1. tetragonal Ca3Al2O6 (space group I4/mmm, No. 139): HSE06 calculated bandgap 4.22 eV
2. La2Zn6Si3 (space group P-62m): r2SCAN calculated bandgap 0.00 eV
3. tetragonal YCuAsO (space group P4/nmm, No. 129): HSE06 calculated bandgap 0.00 eV
4. tetragonal YAg16Ga8Al7Te32 (space group I-4, No. 82): HSE06 calculated bandgap 1.66 eV
5. rhombohedral LiSnCl3 (space group R-3, No. 148): HSE06 calculated bandgap 3.98 eV
6. trigonal Li2Ti4O9 (space group P-3c1, No. 165): HSE06 calculated bandgap 4.68 eV
7. rhombohedral SbSiTe3 (space group R-3, No. 148): HSE06+D3 calculated bandgap 0.71 eV; vs experiment: band gap = 0.6 eV (powder, optical absorption edge)
8. monoclinic Pr3Si2S8I (space group C2/c, No. 15): r2SCAN+rVV10 (remark: 4f levels left out) calculated bandgap 2.95 eV
9. vacancy-ordered double perovskite Cs2ZrCl6: HSE06 calculated bandgap 4.95 eV; vs experiment: Cs2ZrCl6 (Fm-3m): optical gap = 4.77 eV (nanostructure, UV-visible absorption onset)
10. orthorhombic Mg2TiO4 (space group Cmmm, No. 65): r2SCAN+U calculated bandgap 3.64 eV
11. β-K2SO4-type Tl2SeO4: HSE06 calculated bandgap 4.47 eV
12. orthorhombic CaNiSi3 (space group Cmmm, No. 65): r2SCAN calculated bandgap 0.00 eV
13. orthorhombic YbAu3 (space group Pmmn, No. 59): r2SCAN+rVV10 calculated bandgap 0.00 eV
14. monoclinic Zn2Sn2As3P (space group C2, No. 5): HSE06 calculated bandgap 0.91 eV
15. hexagonal TlSc4Se3 (space group P63/mmc, No. 194): r2SCAN+rVV10 calculated bandgap 0.00 eV
16. hexagonal ScAgGe (space group P63/mmc, No. 194), treated as non-magnetic: r2SCAN calculated bandgap 0.00 eV
17. tetragonal Mg3HgZn12Te16 (space group I-4m2, No. 119): HSEsol calculated bandgap 2.10 eV
18. Na2NiCrF7 (space group Imma): HSE06 calculated bandgap 5.46 eV
19. monoclinic YWN3 (space group C2/c, No. 15): DD-r2SCANH with spin-orbit coupling calculated bandgap 3.68 eV
20. monoclinic Ti3Se4 (space group C2/m, No. 12): r2SCAN+rVV10 calculated bandgap 0.00 eV; vs experiment: band gap = 0 eV (metallic, no gap)
21. monoclinic OsVTe3 (space group P21/m, No. 11): HSE06 calculated bandgap 0.00 eV
22. monoclinic Zn11SnW12O48 (space group C2, No. 5): r2SCANh calculated bandgap 1.64 eV
23. NaAg4F5 (space group I4/m): DD-RSH-CAM with spin-orbit coupling calculated bandgap 3.21 eV
24. beta-Sr2SiO4 (space group P21/c): HSE06 calculated bandgap 6.43 eV